Calculated properties

Co5Si(101) (P4/mmm, no. 123) (7.4 Å film) was studied in r2SCAN, where its net magnetization equals 1.4 μB per atom. Al3FeTi2(10-10) (P63/mmc, no. 194) (13.1 Å film) was studied in r2SCAN, where its net magnetization equals 0.6 μB per atom. Within HSE06, a (100) slab of Pt2CoRh6 (about 11 Å thick (on the ordered crystal's own axes), with Cu for the outermost Rh) is found to have a net magnetization of 0.7 μB per atom. Within r2SCAN+rVV10, FeTeO3F(001) (P21/c, no. 14) (18.5 Å film) (remark: not the ground state) is found to have a net magnetization of 0.8 μB per atom. Within PBEsol, the (110) surface of Cs2NaTiCl6 (Fm-3m) (10.9 Å film) is found to have a net magnetization of 0.1 μB per atom. Within r2SCAN, Ni5Pt(110) (P4/mmm, no. 123) (5.5 Å film) is found to have a net magnetization of 0.8 μB per atom. Within r2SCAN, Co4ScSb2(100) (P42/mnm, no. 136) (7.3 Å film) is found to have a net magnetization of 1.0 μB per atom. In experiments on EuAuAs (P63/mmc), the saturation moment per atom is 2.253 μB (in a saturating field, along c, 2 K, vibrating sample magnetometry). EuAuAs (P63/mmc) was studied in r2SCAN, where its net magnetization equals 2.3 μB per atom. Within HSE06, PtCo3(100) (I4/mmm, no. 139) (7.2 Å film) (remark: doubtful: the cells may be in different spin or electronic states, so their differences needn't come from the stated change) is found to have a net magnetization of 1.6 μB per atom. EuLi2GeS4(100) (I-42m, no. 121) (9.7 Å film) was studied in PBEsol, where its net magnetization equals 0.9 μB per atom. The (10-10) surface of ScTiNi (P-62m) (3.6 Å film) was studied in MS-B86bl, where its net magnetization equals 0.4 μB per atom. Experimentally, Co2B (I4/mcm) has a saturation moment per atom of 0.5222 μB (single crystal, easy-axis spontaneous magnetization from Arrott-Belov plots). dicobalt boride (Co2B) (I4/mmm, no. 139) was studied in r2SCAN+rVV10, where its net magnetization equals 0.7 μB per atom. Within rVV10, MnTi2SeS5 (Cm, no. 8) is found to have a net magnetization of 0.3 μB per atom. A 2D form of CrHfS2Te2 (P2/m, no. 10) (1 layer) was studied in LDA, where its net magnetization equals 0.4 μB per atom. Within PBEsol+SOC, Pt5Mn (C2/m, no. 12) (remark: not the ground state) is found to have a net magnetization of 0.7 μB per atom. Within HSEsol, AlDy (Pm-3m, no. 221) is found to have a net magnetization of 2.5 μB per atom. IrMnCaGe2(100) (I-4m2, no. 119) (8.0 Å film) was studied in LDA, where its net magnetization equals 0.6 μB per atom. AuURbSe3(110) (Cmcm, no. 63) (7.9 Å film) was studied in LDA, where its net magnetization equals 0.3 μB per atom. Within r2SCAN, the (100) surface of EuRh2Ge2 (I4/mmm) (4.1 Å film) is found to have a net magnetization of 1.4 μB per atom. The (100) surface of MgMnGe (P4/nmm) (5.7 Å film) was studied in PBEsol, where its net magnetization equals 0.8 μB per atom. As measured, GaFeMn2 (tetragonal Heusler (D0_22-type), I4/mmm) has a saturation moment per atom of 0.1775 μB (5 K, magnetometry). Within HSE06, inverse Heusler GaFeMn2 (F-43m, no. 216) is found to have a net magnetization of 2.4 μB per atom. Within HSEsol, the (001) surface of TaTi2O6 (P42/mnm) (13.4 Å film) is found to have a net magnetization of 0.1 μB per atom. AuCoBaP (P4/nmm, no. 129) was studied in r2SCAN, where its net magnetization equals 0.1 μB per atom. Pd3Pt4Fe2(001) (C2/m, no. 12) (15.4 Å film) was studied in r2SCAN, where its net magnetization equals 1.0 μB per atom. Within PBEsol, RhNaF6(001) (Fm-3m, no. 225) (4.2 Å film) is found to have a net magnetization of 0.2 μB per atom. Within BEEF-vdW, a (10-11) slab of ferric oxide (Fe2O3) (R-3c, no. 167) (7.8 Å film) is found to have a net magnetization of 0.8 μB per atom. Within PBEsol+SOC, NdSF (P4/nmm) is found to have a net magnetization of 1.0 μB per atom. The (11-20) surface of NiPt (P3m1) (4.0 Å film) was studied in LDA, where its net magnetization equals 0.7 μB per atom. Within PBEsol, NiFe2P (I-4, no. 82) is found to have a net magnetization of 0.9 μB per atom. Al5Mn(10-10) (P6322, no. 182) (4.1 Å film) was studied in PBEsol+SOC, where its net magnetization equals 0.4 μB per atom. Within LDA, CrMgO3 (R-3, no. 148) is found to have a net magnetization of 0.4 μB per atom. CoMnBaP2(100) (I-4m2, no. 119) (7.6 Å film) was studied in r2SCAN (remark: doubtful), where its net magnetization equals 0.5 μB per atom.